First-principles data

Task: estimate the SevenNet-l3i5 (machine-learned potential) result for K2H6GeO6 [R-3, no. 148].
Answer: mean atomic volume 10 Å³/atom

Q: What does PBEsol give for Cd4SSe2Te [I-42m, no. 121]?
A: The mean atomic volume is 29 Å³/atom.

Task: estimate the HSE06 result for TaIrPtNi [Pmmm].
Answer: mean atomic volume 14 Å³/atom

Q: What does r2SCAN-L give for the V-Pt-Zn compound V2Pt3Zn [P4/mmm, no. 123]?
A: The mean atomic volume is 14 Å³/atom.

Task: estimate the PBEsol result for the lanthanum titanium tantalum oxide LaTiTaO6 [P-31c, no. 163] (-0.5% biaxial strain in the (0001) plane).
Answer: mean atomic volume 13 Å³/atom

Q: What does N12 give for K2Be2PAs [P-6m2, no. 187]?
A: The mean atomic volume is 21 Å³/atom.

Q: What does PBEsol give for 2H-AuAlO2?
A: The mean atomic volume is 11 Å³/atom.

Q: What does r2SCAN give for InAlPAs [Pmm2, no. 25] (-2.4% biaxial strain in the (010) plane)?
A: The mean atomic volume is 23 Å³/atom.

Task: estimate the vdW-DF3-opt2 result for the potassium sodium copper bromide KNaCu2Br4 [I222, no. 23].
Answer: mean atomic volume 28 Å³/atom

Task: estimate the rVV10 result for the hafnium indium nitride HfIn3N4 [Pm-3m, no. 221] (-0.8% biaxial strain in the (110) plane).
Answer: mean atomic volume 13 Å³/atom

Q: What does PBEsol give for chalcopyrite CuGaSe2 (+1.5% biaxial strain in the (110) plane)?
A: The mean atomic volume is 22 Å³/atom.
In experiments on unstrained CuGaSe2 (I-42d), the volume is 21.76 Å³/atom (293 K, diffraction).

Q: What does PET-MAD-S 1.6 (machine-learned potential) give for the sodium nitride NaN3 [I4/mcm, no. 140]?
A: The mean atomic volume is 13 Å³/atom.

Q: What does LDA give for Al4N3P [P-43m, no. 215]?
A: The mean atomic volume is 12 Å³/atom.

Task: estimate the PBEsol result for the rubidium sodium phosphide Rb2NaP [P6_3/mmc, no. 194] (-1.5% biaxial strain in the (0001) plane).
Answer: mean atomic volume 33 Å³/atom

Q: What does SCAN+rVV10 give for the Ta-Ir-Ni compound TaIrNi [P6_3/mmc, no. 194]?
A: The mean atomic volume is 14 Å³/atom.

Task: estimate the HSE06 result for Zr3TaC2N2 [R-3m, no. 166] (+1.5% biaxial strain in the (0001) plane).
Answer: mean atomic volume 12 Å³/atom

Task: estimate the MACE-MPA-0 (machine-learned potential) result for Cu2ZnSnSe4 [I-42m].
Answer: mean atomic volume 24 Å³/atom
Experimentally, it has a volume of 22.93 Å³/atom (diffraction).

Q: What does PET-MAD-S 1.6 (machine-learned potential) give for the Mo-Rh-Co compound Mo2RhCo [Pmmm, no. 47]?
A: The mean atomic volume is 14 Å³/atom.

Q: What does MS-B86bl give for the calcium nitride CaN2 [I4/mmm, no. 139]?
A: The mean atomic volume is 13 Å³/atom.

Task: estimate the AM05 result for the vanadium palladium sulfide VPdS2 [R-3m, no. 166].
Answer: mean atomic volume 15 Å³/atom

Q: What does sX-LDA give for As4Se3 [R-3m, no. 166]?
A: The mean atomic volume is 21 Å³/atom.

Task: estimate the PET-OMAD-S (machine-learned potential) result for CuSb [Fm-3m].
Answer: mean atomic volume 19 Å³/atom

Q: What does HSE06 give for the Ni-Pt-Al compound NiPtAl2 [P4/mmm, no. 123]?
A: The mean atomic volume is 13 Å³/atom.

Task: estimate the SCAN+rVV10 result for the La-Ni-Ga compound La2NiGa [R3m, no. 160].
Answer: mean atomic volume 24 Å³/atom

Q: What does PET-OMAD-S (machine-learned potential) give for β-Ta2H?
A: The mean atomic volume is 13 Å³/atom.

Q: What does r2SCAN+SOC give for the Ca-Zn compound CaZn2 [Fd-3m, no. 227]?
A: The mean atomic volume is 20 Å³/atom.

Q: What does r2SCAN give for BaSrMgWO6 [F-43m, no. 216] (at 5 GPa)?
A: The mean atomic volume is 12 Å³/atom.

Task: estimate the optPBE-vdW result for TiZr2N [Immm].
Answer: mean atomic volume 17 Å³/atom

Q: What does r2SCAN+rVV10 give for the Ta-Ru-Ni-Cu compound TaRuNiCu [I-4m2, no. 119]?
A: The mean atomic volume is 13 Å³/atom.

Q: What does GFN1-xTB (tight binding) give for ordered Sn0.125Ge0.25Si0.625 [P-42m, no. 111] (-1% uniaxial strain along [001])?
A: The mean atomic volume is 24 Å³/atom.

Q: What does r2SCAN+D3(BJ)-ATM give for CaAg2In [I4/mmm]?
A: The mean atomic volume is 21 Å³/atom.

Task: estimate the LDA result for the molybdenum silicide Mo2Si [P-3m1, no. 164].
Answer: mean atomic volume 14 Å³/atom